Computed values

| crystal | symmetry | system | experiment | theory | remark | result |
|---|---|---|---|---|---|---|
| Fe3Pd2Ni2 | P-1 | - | - | r2SCAN meta-GGA | - | magnetization M 1.58 μ_B/atom |
| Tl₂Cu₂ZrS₄ (thallium copper zirconium sulfide) | #12 | (010) surface plane, thickness t = 7.4 Å | - | DFT-LDA | - | valence band maximum below the vacuum level 5.25 eV |
| Ni₃Si₄ (nickel silicide) | #12 | (001) surface plane, thickness t = 13.5 Å | - | r2SCAN+rVV10 | - | WF 4.54 eV |
| Zr₅TiSi₄ (zirconium titanium silicide) | #83 | - | - | PET-OMAD-S (machine-learned potential) | - | bulk modulus K 121 GPa |
| Ag-Zn-Ga compound Ag₇Zn₂Ga₂ | #44 | (010) surface plane, thickness t = 11.7 Å | - | DFT (PBEsol) | - | γ_surf 0.96 J m⁻² |
| Fe₁₁Si₅ (iron silicide) | #221 | Pt at the Fe position (next to 3 Fe and 5 Si), site fraction 1/22 | - | r2SCAN meta-GGA | - | ΔE_sub -0.71 eV |
| Nb-Co-Ni compound NbCo₂Ni | #166 | (0001) surface plane, thickness t = 12.3 Å | - | r2SCAN meta-GGA | - | WF 4.95 eV |
| Ca-Mg-Sn compound CaMg₄Sn₃ | #123 | neutral antisite Ca on the Sn sublattice (8-fold site), 32-atom supercell, elemental reference states | - | DFT (PBEsol) | - | E_f 3.30 eV |
| Sr₂TaNO₃ | #63 | - | - | MACE-MPA-0 (machine-learned potential) | - | bulk modulus K 120 GPa |
| HfSe2 | R-3m | - | HfSe2 (1T, P-3m1): smallest direct gap = 2.02 eV (reflectivity) | HSE06+D3 | - | theoretical minimum direct band gap 2.217 eV |
| Pt-Ag compound PtAg | #164 | - | - | DFT-LDA | doubtful: it includes the strain energy of another functional's geometry | heat of formation 0.04 eV atom⁻¹ |
| C₂NH₈Br | #11 | Te at the Br position, site fraction 1/4 | - | r2SCAN+rVV10 | - | net μ_spin per cell 1 Bohr magnetons; highest spin magnetic moment among all atomic sites 0.416 Bohr magnetons |
| Ca₂MnI₆ (calcium manganese iodide) | - | Co at the Mn position in a sheet, site fraction 1/4 | - | r2SCAN+rVV10 | - | net μ_spin per cell 18 Bohr magnetons; highest spin magnetic moment among all atomic sites 4.655 Bohr magnetons |
| Ti-Al compound TiAl₂ | #139 | neutral Al vacancy, 27-atom cell, Ti-rich growth conditions | - | mBEEF | doubtful: it includes the strain energy of another functional's geometry | E_f 1.22 eV |
| Fe2PtPdNi2 | P4/mmm | (110) surface, 11.1 Å film | - | HSE06 hybrid DFT | - | density of electronic states g(E) within roughly 0.2 eV on either side of the Fermi level 0.266 states/eV per atom |
| In₃Ga₂Al₃As₈ (indium gallium aluminum arsenide) | #16 | Cd at the In position (site 2 of 3), site fraction 1/6 | - | r2SCAN+D3(BJ) | - | theoretical max. energy gap near EF 1.026 eV; theoretical energy of the lowest unoccupied state relative to the highest occupied state 0.000 eV |